1. ordered Sn0.5Si0.125Ge0.375 (#25), neutral Ge-site vacancy (next to 2 Ge and 2 Sn), 32-atom host supercell: r²SCAN average DOS within approximately ±0.4 eV of the Fermi level 0.214 states/eV per atom
2. D022 NbAl3, vanadium on the Al site (site 2 of 2), 1-in-27 replacement: HSE06 (remark: doubtful: it includes the strain energy of another functional's geometry) substitutional energy 1.20 eV
3. Ti2MoMn3, (110)-oriented film, thickness of about 8 Å, with substitution of the outermost Mn by Re: r²SCAN average DOS within approximately ±0.2 eV of the Fermi level 0.762 states/eV per atom
4. Ca4Ga2Al (R-3m): WC (remark: doubtful: it includes the strain energy of another functional's geometry) formation enthalpy -0.33 eV/atom
5. Zn2Al2InMnS8 (#12): BLYP (remark: doubtful: it includes the strain energy of another functional's geometry) formation enthalpy -0.81 eV/atom
6. Ti7As2S2 (#44): HSE06 average DOS within approximately ±0.4 eV of the Fermi level 0.456 states/eV per atom
7. ordered AlP0.5Sb0.5 (#122), (110) surface plane, film thickness 8.2 Å: LDA (remark: doubtful: it includes the strain energy of another functional's geometry) E_surf 0.87 J m⁻²
8. Y6PAs5 (#12), neutral As-site vacancy (site 3 of 3), 36-atom host supercell: LDA average DOS within approximately ±0.4 eV of the Fermi level 0.227 states/eV per atom
9. TcBr3 (#59), neutral Tc-site vacancy, 32-atom host supercell: optB88-vdW average DOS within approximately ±0.4 eV of the Fermi level 1.027 states/eV per atom
10. KFeCl4 (#14), (001) surface plane, film thickness 9.7 Å: LDA (remark: doubtful: it includes the strain energy of another functional's geometry) E_surf 0.11 J m⁻²
11. Ti5Ni4Pd2Al (#44): PET-OMat-S (machine-learned potential) ω_max(Γ) of the simulation cell 331.3 cm-1, ΔH_mix relative to Ti5Ni6Al (Immm) and Ti5Pd6Al (Immm) 19.30 meV/atom
12. Th2Fe17H3 (#166), Ta on the Th site, 1-in-4 replacement: PBEsol (remark: doubtful) a-axis length 8.280 Å, c-axis length 11.91 Å, mean dopant–neighbour distance over the 3 closest atoms 2.252 Å, change in average atomic volume -4.936 %
13. In4NP2As (#8), (010) surface plane, film thickness 4.0 Å: r²SCAN E_surf 0.51 J m⁻²
14. Cs3H2F (#71): BLYP lowest zone-centre optic mode frequency (negative when imaginary) 35.39 cm-1
15. NiRe2O8 (#164): r2SCAN+rVV10 (remark: doubtful) average electron effective mass 4.52 m_0
16. La5Ag2Sn (#140), neutral La-site vacancy (14-fold site), 32-atom cell, μ_i = μ_i(pure element): PBEsol energy of formation 1.41 eV
17. Ca6AuSb2 (#189), (10-10) surface plane, film thickness 7.1 Å: r²SCAN mean distance to the closest neighbouring atom 3.089 Å, geometric slab thickness excluding atomic radii 5.670 Å, shortest interatomic contact 3.052 Å
18. ThAsS (#129), (101) surface plane, film thickness 7.2 Å: SG4 (remark: doubtful: it includes the strain energy of another functional's geometry) E_surf 1.04 J m⁻²
19. Ta4InC2As (P-6m2), Sb substituting for As, 1 in 4: HSE06 average DOS within approximately ±0.4 eV of the Fermi level 0.323 states/eV per atom
20. ordered Sn0.25Si0.75 (#44), (010) surface plane, H-passivated thin film, t = 6.6 Å: r²SCAN electron affinity (EA) 3.68 eV
21. Nb2W2S5Te3 (#156), neutral antisite Te on the S sublattice (site 5 of 5), 36-atom cell, μ_i = μ_i(pure element): rVV10 energy of formation 1.12 eV
22. NbMo3C2N2 (#187), neutral Mo-site vacancy (next to 3 C and 3 N), 32-atom host supercell: r2SCAN+D3(BJ) average DOS within approximately ±0.4 eV of the Fermi level 0.344 states/eV per atom
23. SnTeS4 (#31), 2D sheet, 2 ML: HSE06+D3(BJ) ionisation energy 6.28 eV
24. C15 YbAl2, neutral O interstitial defect, 24-atom host supercell: r²SCAN largest displacement of a host atom 0.168 Å
25. 1T-VS2 (#164), Sb on the S site, 1-in-18 replacement: rVV10 average DOS within approximately ±0.4 eV of the Fermi level 0.632 states/eV per atom, DOS spin polarization near E_F 1.81 %, largest local magnetic moment (spin contribution) 0.898 μB
26. La8P4S3 (#12): r²SCAN average distance between S and its 6 nearest neighbours 2.993 Å
27. Sr6LiMgPd6 (#12): PBEsol average DOS within approximately ±0.4 eV of the Fermi level 0.427 states/eV per atom, Hill-averaged shear modulus G_H 21.28 GPa, aggregate Young's modulus Y (VRH) 55.45 GPa, ω_max(Γ) of the simulation cell 364.5 cm-1, ΔH_mix relative to Sr3MgPd3 (Cmcm) and Sr3LiPd3 (Cmcm) -0.819 meV/atom, Hill-averaged Poisson ratio 0.303
28. Ag2ZnSiS4 (#7), Sb on the S site (site 2 of 4), 1-in-16 replacement: HSE06 substitutional energy 2.50 eV
29. ordered Mg0.2Zn0.8O (#71), (010) surface plane, film thickness 4.3 Å: HSE06 calculated electronic band gap 2.73 eV [experiment: Mg0.2Zn0.8O (wurtzite, P63mc): band gap 3.58 eV (film, 300 K, UV-Vis transmittance and reflectance)]
30. ordered Hf0.5Ti0.5Se2 (#74), neutral F interstitial defect, 24-atom host supercell: r2SCANh calculated HOMO-LUMO gap 0.000 eV, total magnetic moment per cell 1 μB, largest local magnetic moment (spin contribution) 0.194 μB
31. Pt3CuAl6 (#156): r2SCAN+SOC (remark: doubtful: it includes the strain energy of another functional's geometry) formation enthalpy -0.87 eV/atom
32. TaNb3Mn2Ru6 (I4mm): AM05 magnetization M 0.72 μB per atom